Simulation summary

Task: estimate the DFT-PBEsol result for ordered ZnS₀.₈₇₅Se₀.₁₂₅ (P3m1) (20 GPa).
Answer: calculated E_g 2.26 eV

Q: What does DFT (LDA) give for B₆Y (Pm3̄m) (ε_biax = +2.25% in the (111) plane)?
A: The calculated E_g is 0.00 eV.

Task: estimate the DFT (LDA) result for HfPtSe₄ (P2/m) (remark: doubtful: the gap is so narrow that the bands may be crossed or inverted).
Answer: calculated E_g 0.02 eV

Task: estimate the HSEsol result for an atomically thin sheet of Al₆SSe₅.
Answer: calculated E_g 2.74 eV

Q: What does DFT-PBEsol give for CdHgSe2 (P3m1) (on the lattice of CdHgS2)?
A: The calculated E_g is 0.00 eV.

Q: What does GLLB-SC give for α-GeSe (Pnma) (ε_biax = +2% in the (100) plane)?
A: The calculated E_g is 1.76 eV.
As measured, unstrained GeSe (Pnma) has a band gap of 1.2 eV (optical).

Q: What does AM05 give for AlNb (P6̄m2)?
A: The calculated E_g is 0.00 eV.

Q: What does rVV10 give for BiNbO₆Sn₂ (Pmm2)?
A: The calculated E_g is 1.53 eV.

Q: What does DFT (r2SCAN) give for N₂TaW (Pmm2) (ε_biax = +1% in the (010) plane)?
A: The calculated E_g is 0.00 eV.

Q: What does DFT-PBEsol give for Bi2TeO6 (Cmce)?
A: The calculated E_g is 1.33 eV.

Task: estimate the DFT-PBE result for Co₂Ni₂RuSi₁₀ (I4mm).
Answer: calculated E_g 0.00 eV

Q: What does DFT-PBEsol give for C₃Hf₃Mo₂N₃W (P31m) (ε_biax = +2% in the (0001) plane)?
A: The calculated E_g is 0.00 eV.

Q: What does DFT (r2SCAN) give for ordered In₀.₅Ga₀.₅Se₀.₅Te₀.₅ (Fmmm) (ε_biax = +1.5% in the (001) plane) (remark: doubtful: the gap is so narrow that the bands may be crossed or inverted)?
A: The calculated E_g is 0.03 eV.

Q: What does DFT (LDA) give for CdMnSe₂ (Cm) (uniaxial ε_[001] = +2.25%, ε_⊥ = 0)?
A: The calculated E_g is 0.60 eV.

Q: What does DFT (LDA) give for CsSb₂Se₆ (Fd3̄m) (3 GPa)?
A: The calculated E_g is 0.00 eV.

Task: estimate the DFT-PBEsol result for Cl₄MnNi (P4/nbm).
Answer: calculated E_g 0.00 eV

Q: What does GW (G0W0@PBE) give for SiGeO4 (Cmmm)?
A: The calculated E_g is 5.54 eV.

Task: estimate the DFT-PBEsol result for SiO2 (Ima2).
Answer: calculated E_g 5.70 eV
In the lab, SiO2 (hexagonal, P3121) shows a band gap of 8.9 eV (direct).

Task: estimate the HSE06@PBE result for BaH₉Re (P6₃/mmc).
Answer: calculated E_g 4.96 eV

Task: estimate the PBE0 result for HfO₆SnSr₂ (P4/mcc).
Answer: calculated E_g 6.11 eV

Task: estimate the hybrid DFT (HSE06) result for LuNbO₄ (I4₁/amd).
Answer: calculated E_g 5.59 eV

Q: What does WC give for LiNiO₂ (P4/mmm)?
A: The calculated E_g is 0.00 eV.
When LiNiO2 (R-3m) is measured, the band gap is 0.4 eV (powder).

Task: estimate the B3LYP result for BiSSbTe₂ (Pm) (ε_biax = +0.75% in the (001) plane).
Answer: calculated E_g 0.97 eV

Task: estimate the HSE06@PBE result for M-type O₄TaY.
Answer: calculated E_g 5.90 eV
In the lab, it shows a band gap of 5.0 eV (transmittance).

Q: What does DFT (r2SCAN) give for Nb₃P (I4̄2m) (20 GPa)?
A: The calculated E_g is 0.00 eV.
As measured, Nb3P (Ti3P type (tP32), P42/n) at ambient pressure has a band gap of 0 eV (a metal, no gap).

Task: estimate the DFT (LDA) result for RuPBr (P-6m2).
Answer: calculated E_g 0.00 eV

Task: estimate the r2SCAN+rVV10 result for BCFe (P6₃mc).
Answer: calculated E_g 0.00 eV

Q: What does HSE06@PBE give for AgNaO (I4/mmm) (-2% uniaxial deformation along [001])?
A: The calculated E_g is 2.33 eV.

Task: estimate the revPBE result for ordered PbTi₀.₅Hf₀.₅O₃ (P4/mmm).
Answer: calculated E_g 1.73 eV

Q: What does GW (G0W0@PBE) give for ordered Ga₀.₅Al₀.₅N (R3m) (shear strain of +6.75% between the [112̄0] and [11̄00] directions)?
A: The calculated E_g is 3.77 eV.

Q: What does DFT (r2SCAN) give for ordered Ca₀.₇₅Sr₀.₂₅ (Pm3̄m)?
A: The calculated E_g is 0.00 eV.

Q: What does DFT (LDA) give for Al₂CuPt (P2/m) (ε_biax = +1.5% in the (001) plane)?
A: The calculated E_g is 0.00 eV.